Compound & Symmetry & System & Method & Result & observed \\
\hline
HfAl (11-20) & P-6m2 & 6.1 Å film & DFT (PBE) & near-Fermi-level density of states (DOS, window half-width ≈ 0.2 eV) 0.559 states/eV per atom & - \\
tetragonal Na3PS4 & P-421c & - & HSE06@PBE & theoretical band-gap energy 3.29 eV & band gap 4.05 eV (powder, UV-vis diffuse reflectance) \\
ordered Zn0.75Cd0.25Se & P-43m & - & PET-OMAD-S+D3(BJ) (machine-learned potential) & mean atomic volume 23.0 Å³/atom & - \\
Ga2AlP3 & P3m1 & (11-20) surface, 5.7 Å film & PET-OMat-S (machine-learned potential) & surface energy σ 0.84 J/m2 & - \\